MgCd4O5 (I-4) by PBEsol0+SOC -> calculated smallest direct gap 2.224 eV, shear modulus (Hill average) 24.57 GPa, Young's modulus (Hill average) 68.97 GPa, elastic constant C11 143.7 GPa, elastic constant C12 99.94 GPa, elastic constant C13 111.8 GPa
Li4CuNBrCl (Imm2) by WC -> calculated smallest direct gap 1.267 eV
Ba3Ca2Bi2O2 (P-4m2), in the Sr3Ca2Bi2O2 lattice by HSE06 -> calculated smallest direct gap 0.826 eV
zinc-blende ZnTe, [110]–[001] shear strain: +0.75% by HSE06 -> calculated smallest direct gap 2.210 eV; vs observed: unstrained ZnTe (F-43m): band gap = 2.39 eV (2 K)
ordered Mg0.75Zn0.25O (P-6m2), [11-20] axis strained uniaxially by +2% by HSE06 -> calculated smallest direct gap 4.479 eV
As2Se3 (P-3m1) by HSE06+D3 -> calculated smallest direct gap 1.026 eV; vs observed: As2Se3 (phase not stated): smallest direct gap = 2.2 eV (single crystal, optical absorption and photoconduction)
BaCu2O2 (I41/amd), [100]–[001] shear strain: +3% by HSE06 -> calculated smallest direct gap 2.596 eV, energy relative to the unstrained cell 1.021 meV/atom, shear stress 0.661 GPa
CsO2Cl (C2/c) by LDA -> calculated smallest direct gap 2.817 eV
θ-aluminium oxide, external pressure of 1.5 GPa by GLLB-SC -> calculated smallest direct gap 8.434 eV; vs observed: Al2O3 (R-3c) at ambient pressure: band gap = 9.0 eV
Sr2ScO3Cl (P4/nmm), uniaxial strain ∥ [110]: +3%, transverse dimensions constant by HSE06 -> calculated smallest direct gap 5.574 eV
Cd2MgSeTe2 (Cm) by rev-vdW-DF2 -> calculated smallest direct gap 0.816 eV
GaAl2P2N (Imm2) by TASK -> calculated smallest direct gap 1.756 eV
zinc-blende SiGe (F-43m), +0.5% uniaxial strain along [110] by HSEsol -> calculated smallest direct gap 2.464 eV
Zr2N2O (I4/mmm), +1.6% biaxial strain in (001), no Poisson relaxation by LDA (VWN) -> calculated smallest direct gap 1.761 eV
Cu2ZnGeTe4 (I-4) by HSE06 -> calculated smallest direct gap 0.842 eV
foordite (tin niobate), [100] axis strained uniaxially by -2.4% by DD-RSH-CAM -> calculated smallest direct gap 2.935 eV